First-principles data

trigonal CrFe<sub>7</sub>Al<sub>4</sub> in P-3m1 by r2SCAN → average QTAIM atomic volume of Cr 11.6 Å³, average QTAIM atomic volume of Fe 14.8 Å³, average QTAIM atomic volume of Al 8.0 Å³
monoclinic Be<sub>2</sub>ICl<sub>3</sub> in Cm by r2SCAN+rVV10 → heat of formation -1.41 eV per atom
trigonal RbCr(SO<sub>4</sub>)<sub>2</sub> in P-3 by r2SCAN+U → J<sub>s</sub> 0.21 T; vs experiment: saturation moment per atom = 0.25 μB (powder, 1.8 K, magnetisation against field)
orthorhombic AgInF<sub>5</sub> in Immm by r2SCAN → density-of-states mass of conduction electrons 3.4 m_e, effective density of states in the conduction band at 300 K 1.6e+20 cm^-3, energy distance to the next-lowest conduction band with the same spin orientation 4.77 eV, hole effective mass 3.5 m_e, hole DOS mass m<sub>dh</sub> 13 m_e, N<sub>V</sub> (300 K) 1.1e+21 cm^-3
Hf3ZrN in Cm by r2SCAN → calculated band gap including spin-orbit coupling 0.00 eV
monoclinic Na<sub>3</sub>WN<sub>3</sub> in Cc by r2SCAN → C<sub>11</sub> 89.8 GPa, C<sub>12</sub> 48.7 GPa, C<sub>13</sub> 32.8 GPa, C<sub>22</sub> 86.9 GPa, C<sub>23</sub> 29.9 GPa, C<sub>33</sub> 122 GPa
monoclinic Cs<sub>3</sub>Sr<sub>2</sub>PuO<sub>6</sub> in C2/m by r2SCAN+U → net magnetization 0.25 μB per atom
tetragonal BaSrGe in P4/nmm by r2SCAN → zz component of the Ba electric-field-gradient tensor in its principal axis system 2.95 ×10²¹ V/m², asymmetry parameter of the electric field gradient at Ba 0.00, modulus of the barium nuclear quadrupole coupling e²Qq/h 16.8 MHz, highest Ba NQR frequency 8.42 MHz, zz component of the Sr electric-field-gradient tensor in its principal axis system 0.23 ×10²¹ V/m², asymmetry parameter of the electric field gradient at Sr 0.00
L12 VCo<sub>3</sub> by r2SCAN → Curie temperature 860 K, mean-field ordering temperature 1050 K, Curie–Weiss temperature -1620 K, width of the magnon spectrum 790 meV
cubic Ba<sub>2</sub>HfTiO<sub>6</sub> in Fm-3m by r2SCAN → mean net atomic charge of Ba from Bader analysis 1.57 e, mean net atomic charge of Hf from Bader analysis 2.65 e, mean net atomic charge of Ti from Bader analysis 2.35 e, mean net atomic charge of O from Bader analysis -1.36 e
monoclinic Co<sub>2</sub>Ni<sub>6</sub>Rh in C2/m by r2SCAN (remark: metallic, and in good metals electrons carry most of the heat) → ratio of bulk modulus to shear modulus 2.33, longitudinal sound velocity v<sub>L</sub> 6.02 km s⁻¹, shear wave velocity 3.15 km s⁻¹, average acoustic velocity 3.52 km s⁻¹, θ<sub>D</sub> 471 K, minimum lattice thermal conductivity 1.4 W/mK
monoclinic K<sub>2</sub>Sr<sub>2</sub>NpO<sub>6</sub> in C2/m by r2SCAN+U → Np–O nearest-neighbor distance 2.07 Å, Sr–O nearest-neighbor distance 2.48 Å, K–O nearest-neighbor distance 2.75 Å